First-principles data

Crystal & Symmetry & Case & measured & Method & Remark & Result \\
\hline
ordered HgSn₀.₅Ge₀.₅Sb₂ & I-4 & - & - & LAK & doubtful: it includes the strain energy of another functional's geometry & energy of formation 0.11 eV per atom \\
L21 AlPd₂Zr & - & - & - & LDA+SOC & - & density of states within about 0.2 eV of the Fermi level 0.691 states/eV per atom; mean Fermi velocity 3.951 10⁵ m/s \\
Bi₂P₂Sc₃Ti & P3m1 & - & - & SevenNet-l3i5 (machine-learned potential) & - & shear modulus (Hill average) 31.29 GPa; Young's modulus (Hill average) 83.08 GPa; elastic constant C11 115.0 GPa; elastic constant C12 56.47 GPa; elastic constant C13 68.33 GPa; elastic constant C33 105.5 GPa \\
AuHfIrPt & Pmmm & - & - & vdW-DF3-opt1 & without LO-TO splitting & top optical phonon 171 cm⁻¹ \\
LaYPtRh & Amm2 & - & - & PET-MAD-S 1.6 (machine-learned potential) & without LO-TO splitting & top optical phonon 148 cm⁻¹ \\
Co3N & P6322 & - & - & PBEsol+SOC & - & density of states within about 0.2 eV of the Fermi level 1.218 states/eV per atom; largest spin moment on one atom 0.844 μB; largest orbital moment on one atom, in size 0.028 μB \\
Al₃NbRh₂ & P4/mmm & - & - & LDA & - & elastic constant C33 261.7 GPa; elastic constant C44 126.7 GPa; Poisson's ratio (Hill average) 0.291; longitudinal speed of sound in a polycrystal 6.558 km/s; transverse speed of sound in a polycrystal 3.560 km/s; elastic Debye temperature 490.8 K \\
GaHf₂Si₃ & R-3m & - & - & optB88-vdW & - & energy of formation -0.01 eV per atom \\
Co2FeSi & Fm-3m & - & formation enthalpy -154 kJ/mol (powder, 298 K, high-temperature direct synthesis calorimetry) & HSE06 & - & energy of formation -0.55 eV per atom \\
ordered IrSn₀.₅Ge₀.₅Te₄ & P-1 & - & - & rMS-RPBEl & - & energy of formation -0.19 eV per atom \\
AgCuHgS₄Sn & I-4 & +2.25% biaxial strain in the (001) plane, other dimensions held & - & r2SCAN & - & lowest optical phonon at the zone centre (negative if imaginary) 36.11 cm⁻¹ \\
BeCl₆GeK₂ & R3 & - & - & r2SCAN & - & lowest optical phonon at the zone centre (negative if imaginary) 31.94 cm⁻¹ \\
As₃Ga₅InN₃ & P3m1 & - & - & r2SCAN & - & volume 17.4 Å³ per atom \\
AlN & F-43m & -1.5% biaxial strain in the (001) plane & - & r2SCAN & - & energy relative to the unstrained cell 4.798 meV/atom; mean in-plane stress, positive in tension -4.829 GPa \\
NaLi2Au3C6 & R32 & - & - & SevenNet-l3i5+D3(BJ) (machine-learned potential) & - & volume 16.6 Å³ per atom \\
Se₄W₂Zn & Fd-3m & - & - & PET-MAD-S 1.6 (machine-learned potential) & - & longitudinal speed of sound in a polycrystal 3.921 km/s; transverse speed of sound in a polycrystal 1.561 km/s; elastic Debye temperature 191.4 K \\